First-principles data

Q: What does r2SCAN+rVV10 give for MnNi$_{3}$Be$_{4}$ in I4/mmm?
A: The atomic volume is 9 Å3/atom.

Q: What does DFT-r2SCAN give for Tl$_{3}$MnFeS$_{4}$ in P1?
A: The atomic volume is 27 Å3/atom.

Q: What does DFT-r2SCAN give for Ti$_{2}$NiAl$_{7}$ in I4/mmm?
A: The atomic volume is 15 Å3/atom.

Q: What does DFT-HSE06 give for La2ScAlO6 in R-3?
A: The atomic volume is 12 Å3/atom.

Q: What does DFT-PBE give for La$_{2}$Co$_{2}$Ni$_{5}$B$_{6}$ in C2/m?
A: The atomic volume is 12 Å3/atom.

Task: estimate the r2SCAN+rVV10 result for VMoS$_{4}$ in P$\bar{6}$m2.
Answer: atomic volume 18 Å3/atom

Task: estimate the r2SCAN+rVV10 result for ArThSn$_{2}$O$_{4}$ in P4/mmm.
Answer: atomic volume 21 Å3/atom

Q: What does r2SCAN+U give for FeNbI6 in P-31m?
A: The atomic volume is 39 Å3/atom.

Q: What does r2SCAN+U+rVV10 give for CuFeCl$_{4}$ in C222$_{1}$?
A: The atomic volume is 21 Å3/atom.

Q: What does r2SCAN+D4 give for kermesite (Sb$_{2}$OS$_{2}$)?
A: The atomic volume is 22 Å3/atom.
Measurements on it find a volume of 21.36 Å³/atom (diffraction).

Task: estimate the r2SCAN+rVV10 result for Ba(OH)F·H2O in Pmm2.
Answer: atomic volume 10 Å3/atom

Task: estimate the DFT-r2SCAN result for NaCu4Se4 in P63/mmc.
Answer: atomic volume 20 Å3/atom